According to HSE06@PBE, Ga₃AlO₆ (space group Cm) (uniaxial [010] strain of +2%, laterally clamped) has a computed band gap of 4.36 eV. As measured, Al0.5Ga1.5O3 (alloy, monoclinic beta, C2/m) has a band gap of 5.15 eV (film, XPS energy loss onset).
At the HSE03 level, Sc₂InGaO₆ (space group R3) (+1.5% uniaxial deformation along [1-100]) shows a computed band gap of 4.64 eV.
According to HSE, C40 CrSi₂ (uniaxial [0001] strain of +3%, laterally clamped) has a computed band gap of 1.43 eV. Experimentally, unstrained CrSi2 (P6222) has a band gap of 0.3 eV (300 K).
At the DFT-LDA level, Sn₂GeSiO₈ (space group Cmmm) (+2.4% uniaxial deformation along [001]) shows a computed band gap of 1.23 eV.
According to vdW-DF, TaNbMo₂Al₁₂ (space group Pmmm) (-2.4% uniaxial deformation along [100]) has a computed band gap of 0.00 eV.
According to r²SCAN, SiWO5 (space group Pmmm) (at 8 GPa) has a computed band gap of 0.00 eV.
According to DFT-LDA, orthorhombic CsPbBr₃ has a computed band gap of 2.66 eV.
At the HSE06@PBE level, GeBi2Sb2Se7 (space group P3m1) (-0.5% biaxial strain in the (0001) plane) (remark: doubtful: the step to a band edge, which was taken from another method's bands, may not hold here) shows a computed band gap of 0.35 eV.
According to GGA-PBEsol, Ta₄Co₇Ag (space group C2/m) has a computed band gap of 0.00 eV.
According to LAK, Pb₂ZrSnO₆ (space group Amm2) has a computed band gap of 2.96 eV.
At the GGA-PBE level, Pd₂Ge (space group Pnma) shows a computed band gap of 0.00 eV.
According to HSE06@PBE, Zn₂SnGeO₆ (space group R3) has a computed band gap of 3.25 eV.
According to PBE0, Zr3SiO8 (space group P-43m) has a computed band gap of 6.46 eV.
At the HSE06@PBE level, MgCdZn₄O₆ (space group P3m1) shows a computed band gap of 1.74 eV.
According to GGA-PBEsol, GaAlN₂ (space group Pm) (-2.4% equibiaxial strain in (010)) has a computed band gap of 3.06 eV.
At the GLLB-SC level, BAlP2 (space group R3m) shows a computed band gap of 1.18 eV.
At the GGA-PBEsol level, Th₂Sn₃Bi₃ (space group R-3m) (uniaxial [0001] strain of +3%, laterally clamped) shows a computed band gap of 0.00 eV.
At the r²SCAN level, Co₂SnSi (space group Imm2) (-3% equibiaxial strain in (100)) shows a computed band gap of 0.00 eV.
At the GGA-PBE level, Al₅BN₃P₃ (space group Cm) (under an applied pressure of 12 GPa) shows a computed band gap of 0.00 eV.
At the GGA-PBEsol level, ZnSnP₂ (space group Fdd2) (I-42d-type ordering) shows a computed band gap of 0.91 eV. Measurements on ZnSnP2 (chalcopyrite, I-42d) find a band gap of 1.45 eV (300 K, direct, undoped).
At the GGA-PBE level, LiRh (space group P-6m2) (on the lattice of LiPt) shows a computed band gap of 0.00 eV. In experiments on unstrained LiRh (P-6m2), the band gap is 0 eV (a metal, no gap).
At the rev-vdW-DF2 level, HfSi₄C₄Sn (space group R3m) shows a computed band gap of 0.00 eV.
At the r²SCANh level, BeSO₄ (space group I-4) shows a computed band gap of 8.82 eV.
At the HSE06@PBE level, a two-dimensional (2D) nanosheet of InS (ε = +4.5% along the shortest lattice translation, zero transverse strain) shows a computed band gap of 2.30 eV.